First-principles data

| Formula | Space group | System | Method | Result | measured |
|---|---|---|---|---|---|
| ScInO<sub>3</sub> | R3c | (10-10)-plane biaxial strain: -0.5% | PBEsol | lowest optical phonon at the zone centre (negative if imaginary) 140.2 cm⁻¹ | - |
| Sr2LaFeO6 | R-3 | - | PET-OMat-S (machine-learned potential) | lowest optical phonon at the zone centre (negative if imaginary) 66.36 cm⁻¹ | - |
| HfNbCN | P4/mmm | - | PBEsol | lowest optical phonon at the zone centre (negative if imaginary) 175.0 cm⁻¹ | - |
| AgBiO<sub>2</sub> | R-3m | - | PET-OMat-S+D3(BJ) (machine-learned potential) | lowest optical phonon at the zone centre (negative if imaginary) 45.57 cm⁻¹ | - |
| YInN2 | R-3m | at 4.5 GPa | PBEsol | lowest optical phonon at the zone centre (negative if imaginary) 116.9 cm⁻¹; mean electronic relative permittivity 8.656 | - |
| CdHg<sub>3</sub>STe<sub>3</sub> | Pmm2 | uniaxial [100] strain of +1.5% | PBE | lowest optical phonon at the zone centre (negative if imaginary) 14.76 cm⁻¹ | - |
| rhombohedral LaAlO<sub>3</sub> | - | (11-20)-plane biaxial strain: +3% | LDA | lowest optical phonon at the zone centre (negative if imaginary) -60.97 cm⁻¹; mean electronic relative permittivity 4.728; long-wavelength refractive index (mean over directions) 2.174 | unstrained LaAlO3 (R-3c): refractive index 2 (single crystal, at 611 nm); unstrained LaAlO3 (perovskite, R-3c): electronic permittivity 4.51 (single crystal, FTIR reflectivity with factorized TO-LO fit) |
| GaSe | - | two-dimensional crystal, in-plane ε<sub>xx</sub> = ε<sub>yy</sub> = +0.75% | PBEsol | lowest optical phonon at the zone centre (negative if imaginary) 50.29 cm⁻¹ | - |